DFT results

Within PBE+D3(BJ), the neutral V(Se) defect (site 3 of 3) in SnGeSSe3 in No. 156 (24-atom cell, μi = μi(pure element)) is found to have a defect formation enthalpy ΔHf of 0.80 eV.
Pb substituting for Bi in tetragonal scheelite BiVO4 in I41/a (1 in 4) was studied in PBE (remark: doubtful: it includes the strain energy of another functional's geometry), where its ΔE_sub equals 1.31 eV.
ordered PtGe0.5Si0.5 in No. 99 was studied in PBEsol, where its mean atomic volume equals 15.1 Å³/atom.
Vanadium on the Se site in magnesium selenate in No. 63 (1-in-6 replacement) was studied in PBE, where its total spin magnetic moment of the cell equals 1 μB and its maximum spin magnetic moment on a single atom equals 0.168 μB.
The (11-20) surface plane of SnNiAs2 in No. 160 (6.0 Å slab) was studied in PBE, where its surface energy equals 0.49 J/m2.
Within r2SCAN, CdPb3Te4 in No. 166 is found to have a directionally averaged hole effective mass (harmonic mean) of 0.221 m_0.
The (100) surface of Ni2GeSi in Pmn21 (5.1 Å film) was studied in PBEsol, where its average nearest-neighbour interatomic distance equals 2.271 angstrom, its separation of the film's two opposite outermost atomic planes equals 3.356 angstrom and its minimum distance between any two atoms equals 2.232 angstrom.
Fe4Co in C2/m was studied in PBEsol, where its magnetic moment per atom equals 2.26 μ_B/atom.
Within LDA, the (11-20) surface of CdZn3O4 in P3m1 (6.6 Å film) (remark: doubtful: it includes the strain energy of another functional's geometry) is found to have a surface energy of 1.01 J/m2.
The neutral V(Zr) defect in t-zirconium(IV) oxide (O-rich environment, 24 atoms per supercell) was studied in LDA, where its defect formation enthalpy ΔHf equals 5.89 eV.
NiPtSi in No. 156 was studied in PBE, where its lowest q = 0 optical phonon frequency ν_opt (minus sign if imaginary) equals 91.33 1/cm.
A neutral P vacancy in a sheet of H2P2ZrO6 (33-atom cell, from the pure elements) was studied in MACE-MPA-0 (machine-learned potential), where its defect formation enthalpy ΔHf equals 7.42 eV.
Within MACE-MPA-0 (machine-learned potential), the (100) surface plane of V3B4 in No. 71 (7.4 Å slab) is found to have a surface energy of 3.86 J/m2.
The Al(Ge) defect in GST-124 in No. 160 (1-in-4 replacement) was studied in rev-vdW-DF2, where its ΔE_sub equals -0.26 eV.
The (110) surface of BaSrPt2Sb6 in Amm2 (8.0 Å film) was studied in r2SCAN, where its work function equals 3.76 eV.
boron nitride in No. 187 was studied in vdW-DF-cx, where its mean atomic volume equals 8.6 Å³/atom. Measurements on BN (F-43m) find a volume of 5.91 Å³/atom (diffraction).
The (100) surface of HfSnS4 in P21 (18.6 Å film) was studied in PBEsol, where its CBM depth below vacuum equals 5.84 eV.
Within LDA, a nanosheet of zirconium triselenide in No. 11 (2-layer stack) is found to have a CBM depth below vacuum of 5.15 eV.
GaAlN2 in Cm was studied in PBEsol, where its calculated maximum bandgap in the neighbourhood of the Fermi energy equals 2.968 eV and its calculated gap between the highest occupied and lowest unoccupied levels equals 2.968 eV.
TiSiC2 in No. 186 was studied in PBEsol, where its B0 equals 187 GPa.
Within PBE0@PBE, carbon dioxide in No. 152 is found to have a calculated band gap of 9.35 eV.
The (11-20) surface plane of AlScSb2 in No. 160 (4.5 Å slab) was studied in PET-OMAD-S (machine-learned potential) (remark: doubtful: the cells may differ in a second way, such as a distortion that only some of them made, so their differences needn't come from the stated change), where its surface energy equals 0.40 J/m2.
The (11-20) surface plane of SnPbSSe in No. 160 (6.4 Å slab) was studied in PBEsol, where its surface energy equals 0.50 J/m2.
Within PBE, the (100) surface of CaAg in Cmcm (4.1 Å film) is found to have a surface energy of 0.64 J/m2.
A nanosheet of Sb2SSeTe in No. 160 (2-layer stack) was studied in PBE+D2 (remark: doubtful), where its VBM depth below vacuum equals 5.85 eV.
A neutral Br-on-Cl antisite in Li2ClBr in R-3m (28-atom cell) was studied in HSE06+D3(BJ), where its calculated maximum bandgap in the neighbourhood of the Fermi energy equals 6.337 eV and its calculated gap between the highest occupied and lowest unoccupied levels equals 6.337 eV.
Within PBEsol, Mn2ScS3 in No. 71 is found to have a calculated band gap of 0.00 eV.
The (010) surface of Sn2Sb2Se5 in Cm (5.9 Å film) was studied in LDA (remark: doubtful: it includes the strain energy of another functional's geometry), where its surface energy equals 0.19 J/m2.
Within PBE, the S(As) defect (site 3 of 5) in ordered AlP0.375As0.625 in No. 8 (1-in-10 replacement) is found to have a lattice parameter along the a axis of 26.00 angstrom, a lattice parameter b of 3.986 angstrom, a lattice constant c of 6.911 angstrom, a ⟨d⟩ from the doped site to its 4 NNs of 2.463 angstrom and a relative change in mean atomic volume of -1.150 %.
A (001) film of Fe (about 7 Å thick) was studied in WC, where its calculated band gap equals 0.00 eV.
The (100) surface plane of costibite cobalt sulfoantimonide (8.9 Å slab) was studied in r2SCAN, where its work function equals 4.87 eV.
Within revPBE, ZrHf2GeO8 in Pmm2 is found to have a directionally averaged hole effective mass (harmonic mean) of 3.200 m_0.